{"formula": "K₂AuCl₄", "sg": "P4/mmm, #123", "xc": "MS-PBEl", "remark": "doubtful: a missing or small moment may come from starting with too little spin, or none", "computed bandgap [eV]": 0.0}
{"formula": "Sn7Pb", "sg": "P-43m", "xc": "PBEsol", "computed bandgap [eV]": 0.0}
{"formula": "cesium lead tribromide", "sg": "Cmcm, #63", "case": "biaxially strained by +3.6% in the (010) plane, cell otherwise fixed", "xc": "AM05", "computed bandgap [eV]": 2.7}
{"formula": "Li₂ZnSiSe₄", "sg": "I4̄, #82", "case": "constrained to the Li₂CdSiSe₄ lattice", "xc": "r2SCAN", "computed bandgap [eV]": 3.0}
{"formula": "Bi₃SbO₂Se₄", "sg": "Cm, #8", "xc": "HSE06", "computed bandgap [eV]": 1.6}
{"formula": "Na₃AsSe₄", "sg": "I4̄3m, #217", "case": "constrained to the Na₃PSe₄ lattice", "xc": "PBEsol+D3(BJ)", "computed bandgap [eV]": 0.5}
{"formula": "barium monoxide", "sg": "F4̄3m, #216", "xc": "HSE06", "computed bandgap [eV]": 3.6, "lab value": "BaO (phase not stated): band gap = 3.8 eV (123 to 303 K)"}
{"formula": "BaSrZnB₂O₆", "sg": "Cm, #8", "xc": "HSE06", "computed bandgap [eV]": 5.5}
{"formula": "PtPd2Al", "sg": "P4/mmm", "xc": "rev-vdW-DF2", "computed bandgap [eV]": 0.0}
{"formula": "MgTiRhIn", "sg": "F4̄3m, #216", "xc": "LAK", "computed bandgap [eV]": 0.6}
{"formula": "KLaS2", "sg": "R-3m", "case": "+3% uniaxial strain along [1-100]", "xc": "HSE06", "computed bandgap [eV]": 3.5, "lab value": "KLaS2 (R-3m): band gap = 3.82 eV (doped, band edge in photoluminescence excitation)"}
{"formula": "LuScO3", "sg": "P21/m", "xc": "RS-DDH", "computed bandgap [eV]": 6.3}